- trigonal Au₂Zr₄P₃ in P3̄m1: the learned potential PET-MAD, at its own relaxed structure and not DFT's atomic volume predicted by a machine-learning interatomic potential 19.54 Å^3/atom, E_f (MLIP) -1.160 eV per atom, energy above competing phases from a machine-learned potential 94 meV atom⁻¹
- cubic Ru₄Mg₃Ge₄ in I4̄3m: the learned potential PET-MAD, at its own relaxed structure and not DFT's atomic volume predicted by a machine-learning interatomic potential 18.55 Å^3/atom, E_f (MLIP) -0.150 eV per atom, energy above competing phases from a machine-learned potential 119 meV atom⁻¹
- rhombohedral CaC₄ in R3̄m: the learned potential PET-MAD, at its own relaxed structure and not DFT's atomic volume predicted by a machine-learning interatomic potential 15.32 Å^3/atom, E_f (MLIP) -0.025 eV per atom, energy above competing phases from a machine-learned potential 67 meV atom⁻¹
- trigonal Ta₂MgYN₄ in P3̄m1: the learned potential PET-MAD, at its own relaxed structure and not DFT's atomic volume predicted by a machine-learning interatomic potential 11.22 Å^3/atom, E_f (MLIP) -1.459 eV per atom, energy above competing phases from a machine-learned potential 80 meV atom⁻¹
- monoclinic Os₃W₂V₃ in Pm: the learned potential PET-OMATPES, at its own relaxed structure and not DFT's atomic volume predicted by a machine-learning interatomic potential 14.37 Å^3/atom, E_f (MLIP) -0.208 eV per atom, energy above competing phases from a machine-learned potential 42 meV atom⁻¹
- orthorhombic Pb₃Br₂F₄ in Cmme: the learned potential PET-MAD, at its own relaxed structure and not DFT's atomic volume predicted by a machine-learning interatomic potential 21.52 Å^3/atom, E_f (MLIP) -2.026 eV per atom, energy above competing phases from a machine-learned potential 63 meV atom⁻¹
- triclinic BiB₅O₉ in P1: the learned potential PET-MAD, at its own relaxed structure and not DFT's atomic volume predicted by a machine-learning interatomic potential 13.70 Å^3/atom, E_f (MLIP) -2.423 eV per atom, energy above competing phases from a machine-learned potential 54 meV atom⁻¹
- triclinic lithium triborate (LiB₃O₅) in P1: the learned potential PET-MAD, at its own relaxed structure and not DFT's atomic volume predicted by a machine-learning interatomic potential 8.80 Å^3/atom, E_f (MLIP) -2.598 eV per atom, energy above competing phases from a machine-learned potential 72 meV atom⁻¹ [lab value: LiB3O5 (Pna21): volume = 8.91 Å³/atom (273 K, diffraction); LiB3O5 (orthorhombic, Pna21): formation enthalpy = -2335.9 kJ/mol, or -2.69 eV/atom (298 K)]
- rhombohedral FeNaS₂ in R3: the learned potential PET-OMATPES, at its own relaxed structure and not DFT's atomic volume predicted by a machine-learning interatomic potential 26.47 Å^3/atom, E_f (MLIP) -0.719 eV per atom, energy above competing phases from a machine-learned potential 135 meV atom⁻¹ [lab value: FeNaS2 (I222): volume = 22.84 Å³/atom (diffraction)]
- cubic BeRuV₂ in Fm3̄m: the learned potential PET-OMATPES, at its own relaxed structure and not DFT's atomic volume predicted by a machine-learning interatomic potential 12.53 Å^3/atom, E_f (MLIP) -0.065 eV per atom, energy above competing phases from a machine-learned potential 278 meV atom⁻¹
- rhombohedral ZnRe in R3̄m: the learned potential PET-MAD, at its own relaxed structure and not DFT's atomic volume predicted by a machine-learning interatomic potential 14.37 Å^3/atom, E_f (MLIP) 0.024 eV per atom, energy above competing phases from a machine-learned potential 31 meV atom⁻¹
- rhombohedral ordered KBa₀.₅Sr₀.₅O₃ in R3̄c: the learned potential PET-MAD, at its own relaxed structure and not DFT's atomic volume predicted by a machine-learning interatomic potential 19.61 Å^3/atom, E_f (MLIP) -1.684 eV per atom, energy above competing phases from a machine-learned potential 133 meV atom⁻¹
- orthorhombic Be₆Ni₂Hf in Pmmn: the learned potential PET-OMATPES, at its own relaxed structure and not DFT's atomic volume predicted by a machine-learning interatomic potential 10.18 Å^3/atom, E_f (MLIP) -0.188 eV per atom, energy above competing phases from a machine-learned potential 177 meV atom⁻¹